Computed values

Compound; Symmetry; Case; Functional; Average volume per atom [Å3/atom]; measured
SnBi5; #189; -; DFT (PBEsol); 29.6; -
cubic zirconium mononitride; -; biaxial ε∥ = +1.5%, (001) plane; RPBE; 12.6; unstrained ZrN (Fm-3m): volume 11.99 Å³/atom (diffraction)
Y3ScO6; R3; -0.5% biaxial strain in the (10-10) plane; DFT-LDA; 13.1; -
Ni3Pb2S2; #166; -; vdW-DF2; 20.5; volume 17.51 Å³/atom (diffraction)
Ga2NP; P3m1; +1.5% biaxial strain in the (0001) plane; SevenNet-l3i5 (machine-learned potential); 16.6; -
HfSiO4 (hafnium orthosilicate); #3; -; SevenNet-0+D3(BJ) (machine-learned potential); 16.5; HfSiO4 (I41/amd): volume 10.73 Å³/atom (diffraction)
gamma-TiCu; P4/nmm; -; AM05; 13.7; volume 14.22 Å³/atom (diffraction)
VMo3Ge4Si4; #44; -; DFT (PBEsol); 13.9; -
Ga3AlP2As2; #8; -; SevenNet-0 (machine-learned potential); 22.2; -
Li2IrO3 (lithium iridate); #12; uniaxial [001] strain of +2%; SevenNet-0 (machine-learned potential); 13.4; -
Ga2AlAs2Sb; #156; -; TPSS; 25.3; -
NiCu4; #12; biaxial ε∥ = -0.5%, (100) plane; PET-MAD-S 1.6 (machine-learned potential); 11.1; -
zinc-blende SnC; F-43m; -1.6% uniaxial strain along [110]; PBEsol+D3(BJ); 15.4; -
anatase titania; -; biaxial ε∥ = -1%, (110) plane; PET-OMAD-S (machine-learned potential); 11.2; unstrained TiO2 (I41/amd): volume 11.35 Å³/atom (298 K, diffraction)
SnSi3C4; #38; uniaxial [001] strain of +4.5%; DFT (PBE); 12.1; -
Ga5P2As3; Cm; +4.5% uniaxial strain along [100]; GFN1-xTB (tight binding); 23.9; -
Li3N; P6/mmm; +0.5% uniaxial strain along [0001]; DFT (r2SCAN); 11.2; unstrained Li3N (P6/mmm): volume 11.36 Å³/atom (diffraction)
CoPtCu; #107; -; EAM (force field); 12.3; -
InTe (indium(II) telluride); #225; -; DFT (PBE); 31.1; volume 29.22 Å³/atom (diffraction)
Ruddlesden–Popper Sr3Ti2O7; -; uniaxial [110] strain of -1.6%; DFT (PBE); 13.1; unstrained Sr3Ti2O7 (I4/mmm): volume 12.92 Å³/atom (diffraction)
PtSi; Pm-3m; -; DFT (r2SCAN); 14.3; PtSi (Pnma): volume 14.79 Å³/atom (diffraction)
PbHf2SiO8; #44; -; DFT (PBEsol); 11.6; -
cubic perovskite potassium tantalum oxide; -; biaxial ε∥ = -3.6%, (001) plane; PET-OMat-S (machine-learned potential); 12.3; unstrained KTaO3 (Pm-3m): volume 12.69 Å³/atom (298 K, diffraction)
PbSi3C2Ge2; #38; -; DFT (r2SCAN); 17.2; -